{"compound": "chalcopyrite CuGaSe₂", "system": "biaxially strained by +0.8% in the (001) plane", "method": "GGA-PBEsol", "ΔE vs. the undeformed cell [meV/atom]": 0.681, "⟨σ_∥⟩ (tension positive) [GPa]": 0.651}
{"compound": "LuO₃Y", "space_group": "#164", "system": "biaxially strained by +0.5% in the (0001) plane", "method": "PET-MAD-S 1.6 (machine-learned potential)", "volume [Å³/atom]": 13.2}
{"compound": "K2NaGaAs2", "space_group": "Ibam", "system": "-2% biaxial strain in the (001) plane", "method": "GGA-PBEsol", "volume [Å³/atom]": 26.2, "lab value": "unstrained K2NaGaAs2 (Ibam): volume 27.31 Å³/atom (diffraction)"}
{"compound": "ClMn₂P", "space_group": "#99", "method": "vdW-DF-cx", "volume [Å³/atom]": 18.6}
{"compound": "InPd₃", "space_group": "#221", "method": "PET-OMAD-S (machine-learned potential)", "volume [Å³/atom]": 15.6}
{"compound": "GaIn₄N₆Sc", "space_group": "#12", "method": "MACE-MPA-0 (machine-learned potential)", "Hill-averaged shear modulus G_H [GPa]": 84.77, "Young's modulus (Voigt–Reuss–Hill average) [GPa]": 217.5, "ν_H": 0.283, "polycrystalline P-wave velocity [km/s]": 6.142, "S-wave velocity of the polycrystalline material [km/s]": 3.378, "θ_D^el [K]": 486.2}
{"compound": "PdPtS2", "space_group": "R3m", "method": "rev-vdW-DF2", "DOS within ~0.2 eV of E_F [states/eV per atom]": 0.553, "average electron speed at the Fermi level [10⁵ m/s]": 5.744}
{"compound": "AlZr₂", "space_group": "#140", "system": "biaxially strained by -1% in the (001) plane", "method": "SevenNet-l3i5 (machine-learned potential)", "volume [Å³/atom]": 21.0}
{"compound": "SSeTe₆Ti₂W₂", "space_group": "#6", "method": "DFT-LDA", "heat of formation [eV/atom]": -0.46}
{"compound": "AlC₂ScZn", "space_group": "#115", "system": "under 4.5 GPa", "method": "GGA-PBEsol", "volume [Å³/atom]": 12.7}
{"compound": "GeHfO₈SiTi", "space_group": "#119", "system": "under 10 GPa", "method": "PET-MAD-S 1.6 (machine-learned potential)", "volume [Å³/atom]": 10.3}
{"compound": "Bi₂Sb₂Se₃Te₃", "space_group": "#160", "system": "+2% [11-20] uniaxial strain", "method": "PBE+D3(BJ)", "volume [Å³/atom]": 30.0}
{"compound": "MgO₃Ti", "space_group": "#140", "method": "GGA-PBEsol", "heat of formation [eV/atom]": -2.82, "lab value": "MgO3Ti (R-3): formation enthalpy -1570 kJ/mol (298 K, Kubaschewski's thermochemical tables)"}
{"compound": "C₅GePb₆", "space_group": "#156", "method": "rev-vdW-DF2", "volume [Å³/atom]": 21.0}
{"compound": "HfZr2NbO8", "space_group": "P2/m", "method": "GGA-PBEsol", "heat of formation [eV/atom]": -3.26}
{"compound": "Al₃BN₄", "space_group": "#215", "system": "biaxially strained by +3.6% in the (001) plane", "method": "GGA-PBEsol", "static dielectric constant": 10.6}
{"compound": "KBiTi2O6", "space_group": "Fm-3m", "system": "at 2 GPa", "method": "GLLB-SC", "calculated band gap [eV]": 3.89, "lab value": "K0.5Bi0.5TiO3 (alloy, P4mm) at ambient pressure: optical gap 3.01 eV (ceramic, direct, (αhν)^2 plot, UV-visible Tauc plot)"}
{"compound": "GaAlAs2", "space_group": "C222", "method": "DFT-LDA", "calculated band gap [eV]": 0.75}
{"compound": "In3GaP4", "space_group": "P-43m", "system": "+2.4% biaxial strain in the (111) plane, other dimensions held", "method": "HSE06@PBE", "calculated E_g (direct) [eV]": 0.905, "lab value": "In0.75Ga0.25P (P63mc): band gap 1.6 eV (nanostructure, 10 K, photoluminescence assigned to band-to-band emission)"}
{"compound": "SbFeSe3", "space_group": "R3", "method": "GGA-PBEsol", "maximum local spin moment [Bohr magnetons]": 2.660}
{"compound": "Ge₂HfTi", "space_group": "#11", "method": "GGA-PBEsol", "mass density [g/cm^3]": 9.182, "mean nearest-neighbour distance [Å]": 2.612, "length of lattice vector a [Å]": 5.207, "unit cell dimension b [Å]": 3.803, "lattice parameter c [Å]": 6.787, "β (conventional cell) [deg]": 90.47}
{"compound": "O₆Si₂Sn", "space_group": "#5", "method": "RPBE", "calculated band gap [eV]": 3.60}
{"compound": "MgO", "space_group": "P63mc", "method": "GGA-PBE", "calculated E_g (direct) [eV]": 3.470, "lab value": "MgO (Fm-3m): band gap 7.7 eV (direct, optical)"}
{"compound": "Cl₄Zr", "space_group": "#13", "method": "optB88-vdW", "electron effective mass [m0]": 2.59}